Crystal; Space group; Case; Theory; Remark; Calculated E_gap [eV]; experimental value
Al₅PBi₂Sb₂; R3m, rhombohedral; biaxial ε_∥ = -0.8%, (0001) plane; SCAN; doubtful: the gap is so narrow that the bands may be crossed or inverted; 0.10; -
Sr₂PtO₄; Cmmm, orthorhombic; in the unit cell of Ca₂PtO₄; WC; -; 0.77; -
K2TlGaSe6; Cm; -; GW (G₀W₀@HSE06); -; 0.85; -
KLiS; P4/nmm; on the lattice of RbLiS; PBE0@PBE; -; 4.53; -
In₂GaAl₂As₅; R3m, rhombohedral; in the unit cell of In₂GaAl₂P₅; HISS; -; 1.72; -
Ti₆SeO₅; P-62m, hexagonal; -; N12; -; 0.00; -
CaBO3; P1; -; HSE06; -; 5.92; -
β-CuCNS; R3m, rhombohedral; -; PBEsol; -; 2.08; band gap 3.6 eV (beta, hexagonal (rhombohedral), powder, UV-visible absorption)
VHfTaC₃; Imm2, orthorhombic; -; HSEsol; -; 0.00; -
InGa₂AlP₄; P-42m, tetragonal; -; TASK; -; 2.24; -
Ga₂Al₂PSb₃; Fmm2, orthorhombic; -; PBEsol; -; 0.43; -
Sc₂Ni₂Ge; Immm, orthorhombic; -; r2SCAN; -; 0.00; -
cadmium monosulfide; P6₃mc, hexagonal; under an applied pressure of 10 GPa; HSE06; -; 2.41; CdS (phase not stated) at ambient pressure: band gap 2.4 eV (bulk macrocrystals)
Be₂CdHgSe₄; I-4, tetragonal; -; r2SCAN; -; 1.71; -
CsKGaInCl₆; R3, rhombohedral; -; HSE06; -; 2.54; -
stannite Cu₂HgSnSe₄; -; shear strain of +1.5% between the [001] and [110] directions; MS2; -; 0.00; unstrained Cu2HgSnSe4 (tetragonal, I-42m): band gap 0.17 eV
Zn₂HgSbI₃; Pm, monoclinic; -; r2SCAN+SOC; -; 0.80; -
ordered Sn₀.₂₅Ge₀.₇₅; R3m, rhombohedral; -; HSEsol; -; 0.00; -
rhombohedral BaBiO3; R-3; +1.5% biaxial strain in the (11-20) plane; PBEsol; doubtful: the gap is so narrow that the bands may be crossed or inverted; 0.07; -
LiTiRhGe; F-43m, cubic; in the unit cell of LiHfRhGe; DD-RSH-CAM; -; 1.52; -
MgCN2; R-3m; +2.25% biaxial strain in the (0001) plane, other dimensions held; HSE12; -; 5.62; -
RbKMg₂As₂; P4mm, tetragonal; in the unit cell of RbKMg₂P₂; DD-RSH-CAM; -; 2.33; -
K₂CdSnS₄; I-4, tetragonal; under an applied pressure of 1 GPa; r2SCAN; -; 2.36; K2CdSnS4 (monoclinic) at ambient pressure: band gap 2.2 eV
Ta₄Cr; R-3m, rhombohedral; -; HSE06; -; 0.00; -
bismuth sulphide; C2/c, monoclinic; -; HSE06+D3(BJ); -; 1.58; Bi2S3 (orthorhombic, Pnma): band gap 1.25 eV
Mg2Cd5Se7; R3m; -; HSE06; -; 1.85; -
Y₄ZrCu; P4/mmm, tetragonal; in the unit cell of Sc₄ZrCu; rev-vdW-DF2; -; 0.00; -
In₃GaP₂As₂; Amm2, orthorhombic; shear strain of +3.38% between the [100] and [010] directions; LDA; -; 0.00; -
InGaSe2; P3m1; -; r2SCAN+rVV10; -; 0.88; -
V₂Cu; P2₁/m, monoclinic; -; HSE06; -; 0.00; -
zinc silicon nitride; R3m, rhombohedral; biaxial ε_∥ = -1%, (10-10) plane; HSE06+D3(BJ); -; 2.10; -
Cs₂SiS₃; C2/m, monoclinic; -; HSE06; -; 4.05; -